Computed values

## ScAlO3 (I4/mcm), at 4 GPa
PET-OMAD-S (machine-learned potential) results
volume per atom: 9.2 Å3/atom
measured: ScAlO3 (Pnma) at ambient pressure: volume 9.30 Å³/atom (diffraction)

## AlGa<sub>3</sub>As<sub>4</sub> (#8), uniaxially strained by +4.5% along [001]
DFT-PBEsol results
volume per atom: 23.4 Å3/atom

## TiHfO<sub>4</sub> (#31)
PET-OMAD-S (machine-learned potential) results
volume per atom: 18.5 Å3/atom

## TiHfSnSrO<sub>6</sub> (#216)
DFT-PBE results
volume per atom: 13.2 Å3/atom

## Al<sub>5</sub>Cu<sub>2</sub>NiCo<sub>2</sub> (#99)
DFT-PBEsol results
volume per atom: 12.0 Å3/atom

## CoBiS<sub>3</sub> (#99), uniaxially strained by -1% along [001]
DFT (LDA) results
volume per atom: 18.8 Å3/atom

## CoSi (#225)
GFN1-xTB (tight binding) results
volume per atom: 13.0 Å3/atom

## AlAg<sub>2</sub>Co<sub>2</sub>Sb (#156)
DFT-PBE results
volume per atom: 16.6 Å3/atom